First-principles data

## cubic nickel disulphide (NiS2) [Fd-3m]
r²SCAN+rVV10 results
formation energy from the elements: -0.34 eV/atom
expt.: NiS2 (Pa-3): formation enthalpy = -125 kJ/mol

## tetragonal barium ditelluride (BaTe2) [I4/mmm]
DFT-PBEsol results
formation energy from the elements: -1.09 eV/atom

## orthorhombic Mg2HgCdS4 [Pmn2_1]
DFT-r2SCAN results
formation energy from the elements: -1.08 eV/atom

## monoclinic SiTe2O8 [P2/c]
DFT-HSE06 results
formation energy from the elements: -1.33 eV/atom

## hexagonal W2SiAs [P-6m2]
DFT-r2SCAN results
formation energy from the elements: 0.01 eV/atom

## tetragonal LaCuSbO [P4/nmm]
r²SCAN+rVV10 results
formation energy from the elements: -1.86 eV/atom

## rhombohedral Al10As4S9 [R3]
r²SCAN+rVV10 results
formation energy from the elements: -1.00 eV/atom

## Bi4WMoO12 [P21]
DFT-r2SCAN results
formation energy from the elements: -1.79 eV/atom

## PbCu2Ge2O7 [Cmcm]
r²SCAN+U results
formation energy from the elements: -1.46 eV/atom

## orthorhombic Sc2PdSi3 [Pmmn]
DFT-r2SCAN results
formation energy from the elements: -0.77 eV/atom

## SiO(SO3) [P21/c]
DFT-r2SCAN results
formation energy from the elements: -1.94 eV/atom

## trigonal Y3C12As2 [P-3m1]
rev-vdW-DF2 results
formation energy from the elements: -0.43 eV/atom

## monoclinic HgZn2PdO4 [P2/m]
DFT-r2SCAN results
formation energy from the elements: -0.94 eV/atom

## monoclinic BaPbAl4O8 [P2_1]
DFT-r2SCAN results
formation energy from the elements: -3.00 eV/atom

## hexagonal DyTaN2 [P6_3/mmc]
DFT-r2SCAN results
formation energy from the elements: -1.67 eV/atom

## CrHfSbO6 [P-31c]
r²SCAN+U results
formation energy from the elements: -2.59 eV/atom

## rhombohedral Si4TeO11 [R-3c]
DFT-r2SCAN results
formation energy from the elements: -2.46 eV/atom

## tetragonal Re4Al3 [I4/mmm]
DFT-r2SCAN results
formation energy from the elements: -0.11 eV/atom

## orthorhombic MnGeO4 [Pmn2_1]
DFT-r2SCAN results
formation energy from the elements: -1.91 eV/atom

## monoclinic Ba2CaFeMo2O9 [Pc]
DFT-r2SCAN results
formation energy from the elements: -2.56 eV/atom

## wurtzite indium monoantimonide
r²SCAN+rVV10 results
formation energy from the elements: -0.19 eV/atom
expt.: InSb (F-43m): formation enthalpy = -30.5 kJ/mol, or -0.158 eV/atom (298.15 K)

## hR24-tungsten triboride
DFT-r2SCAN results
formation energy from the elements: -0.32 eV/atom

## monoclinic LaAgMgTeO6 [P2_1]
DFT-r2SCAN results
formation energy from the elements: -2.10 eV/atom

## tetragonal Ba4SrO4 [I4mm]
DFT-r2SCAN results
formation energy from the elements: -2.41 eV/atom